Computed values

According to HSE06, the (110) surface of ZrPbO4 (I41md) (4.9 Å film) has a calculated band gap of 2.76 eV.
According to r2SCAN+SOC, an orthorhombic GaB2P3(100) slab (Imm2) (6.7 Å thick film) has a calculated band gap of 0.80 eV.
According to HSEsol, orthorhombic Bi3Ni4Hf4Sb (Fmm2) has a calculated band gap of 0.00 eV.
At the HSE12 level, orthorhombic Zn3CuAg2 (Cmmm) shows a calculated band gap of 0.00 eV.
At the LDA level, an atomically thin sheet of orthorhombic MoNbSe3Te (Pmn21) (1L nanosheet) shows a calculated band gap of 0.00 eV.
According to HSE06, a tetragonal PtNi(001) slab (I41/amd) (5.7 Å thick film) has a calculated band gap of 0.00 eV. Measurements on bulk Pt0.5Ni0.5 (alloy, disordered fcc, Fm-3m) find a band gap of 0 eV (a metal, no gap).
At the LDA level, PtAu (P63/mmc) shows a calculated band gap of 0.00 eV. As measured, Au0.5Pt0.5 (alloy) has a band gap of 0 eV (metallic, no gap).
At the HSE06 level, a tetragonal AuFe2Zr3(101) slab (P4/mmm) (5.9 Å thick film) shows a calculated band gap of 0.00 eV.
According to HSE06, an orthorhombic NiPuC2(010) slab (Amm2) (4.5 Å thick film) has a calculated band gap of 0.00 eV.
At the PBEsol level, an orthorhombic SnCa2Te3(100) slab (Immm) (8.9 Å thick film) shows a calculated band gap of 0.92 eV.
At the HISS level, the (10-10) surface of In2AlN3 (P-3m1) (8.2 Å film) shows a calculated band gap of 0.00 eV.
According to r2SCAN, monoclinic BiBO3 (P21/c) has a calculated band gap of 3.69 eV.
According to AM05, a tetragonal TaCaGe(101) slab (P4/nmm) (7.2 Å thick film) has a calculated band gap of 0.00 eV.
At the PBEsol+DMFT level, cubic RuWGe2 (Fm-3m) shows a calculated band gap of 0.00 eV.
At the HSE03 level, tetragonal PtRh2Ru (I-4m2) shows a calculated band gap of 0.00 eV.
According to r2SCAN, L12 PtAu3 (Pm-3m) has a calculated band gap of 0.00 eV.
According to HSE06, a monoclinic Ag5Au6Ge(010) slab (C2/m) (4.3 Å thick film) has a calculated band gap of 0.00 eV.
At the LDA+U level, FePb2C6N6 (P-3) (remark: doubtful: it relaxed to a cell whose proportions differ from the given one's by over 8%) shows a calculated band gap of 3.73 eV.
According to HSE06, Li4SnPbI8 (P-1) has a calculated band gap of 2.71 eV.
According to HISS, monoclinic Zn2Ca3Ge4 (C2/m) has a calculated band gap of 0.00 eV.
According to HSE06, rock salt CdO (remark: doubtful) has a calculated band gap of 0.90 eV. In experiments on it, the band gap is 0.8 eV.
According to HSE06+D3(BJ), a sheet of NbMo4SSe9 (Cm) (1 layer) has a calculated band gap of 0.00 eV.
According to WC, rhombohedral Co3MoSi4 (R3) has a calculated band gap of 0.00 eV.
At the HSEsol level, the (10-10) surface of Ca2MgAg3 (P-3m1) (13.0 Å film) shows a calculated band gap of 0.00 eV.